Au2Ag3 (R-3m) / r²SCAN-L (remark: doubtful: it includes the strain energy of another functional's geometry) / heat of formation 0.0 eV/atom
barium nickel fluoride (BaNiF4) (Cmc2_1) / DFT (r2SCAN) / a-axis lattice constant 4.166 Å / lattice parameter b 14.40 Å / length of lattice vector c 5.785 Å / ρ_calc 5.205 g/cm3 / mean NN distance 2.088 Å / minimum nearest-neighbour distance 1.946 Å; vs expt.: a = 4.14 Å (on the paper's own axes)
(110) PdCd surface (P4/mmm), film 10.6 angstroms in thickness / mBEEF / density of states within about 0.2 eV of the Fermi energy 0.317 states/eV per atom
Na2Ga2SSe3 (C2), neutral Na vacancy, 48-atom cell / DFT (PBEsol) / avg. 1NN radial relaxation around the defect (+ outward, − inward) -0.201 Å / displacement d_max of the most displaced host atom 0.688 Å
(001) fcc aluminum surface, film 6.0 angstroms in thickness / PET-OMAD-S (machine-learned potential) / γ_surf 1.1 J/m²; vs expt.: Al (Fm-3m): mean surface energy = 1.14 J/m² (at 23-32% of melting temperature, possibly oxidized surface, void annealing)
(010) Pd3Au4 surface (Immm), film 5.9 angstroms in thickness / hybrid DFT (HSE06) / work function φ 5.1 eV
Tl2PtCl5Br (I4mm), neutral hydrogen in an interstitial position, calculated in a cell of 36 atoms / DFT (PBEsol) (remark: doubtful) / computed largest energy gap near the Fermi level 0.780 eV
Ti3WRu2, (110) slab, approx. thickness 9 Å, Pt instead of the outermost Ru / MS-B86bl / density of states within about 0.2 eV of the Fermi energy 0.970 states/eV per atom